DFT results

GGA-PBEsol run on monoclinic Al1 Ga7 N6 Sb2 (Pm, no. 6) finished: density ρ = 5.765 g/cm³, ⟨d_NN⟩ = 2.006 Å, a-axis lattice constant = 8.441 Å, lattice parameter b = 3.344 Å, c-axis lattice parameter = 8.804 Å, conventional unit-cell parameter β = 102.5 °
GGA-PBE run on orthorhombic ordered Sn0.5Si0.5O2 (Cmmm, no. 65), [100]–[001] shear strain: +3.6% finished: ⟨d_NN⟩ = 1.849 Å, minimum first-shell distance around Si = 1.775 Å, distance from silicon to the furthest atom in its first coordination sphere = 1.881 Å
PBE0 run on trigonal Al6 As5 P1 (P3m1, no. 156) finished: calculated minimum vertical band gap = 3.541 eV
PBEsol+D3 run on trigonal Cd1 Hg1 S1 Se1 (P3m1, no. 156) finished: c33 = 89.57 GPa, c44 = 11.72 GPa, Hill-averaged Poisson ratio = 0.409, longitudinal wave velocity of the polycrystalline aggregate = 3.622 km s⁻¹, transverse wave speed c_T in a polycrystalline solid = 1.423 km s⁻¹, Debye temperature Θ_D from the average sound velocity = 162.9 K
GGA-PBE run on trigonal Ge1 Sn2 (P-3m1, no. 164) finished: mean density of states in a window of roughly ±0.2 eV centred on E_F = 0.105 states/eV per atom
PW91 run on cubic SrTiO3 (Pm-3m), +1.6% uniaxial strain along [111], other dimensions held finished: calculated electronic band gap = 1.83 eV [experiment: unstrained SrTiO3 (Pm-3m): band gap 3.2 eV (powder, photoelectrochemical photocurrent spectrum)]
LDA run on 2H-SnS2 (P-3m1), -2.4% biaxial strain in the (0001) plane, other dimensions held finished: energy relative to the unstrained structure = 14.19 meV atom⁻¹, mean in-plane normal stress in the tension-positive convention = -4.599 GPa
PBE+U run on orthorhombic Ag1 Na1 Ni1 O2 (Cmc2_1, no. 36) finished: cell volume per atom = 12.4 Å^3/atom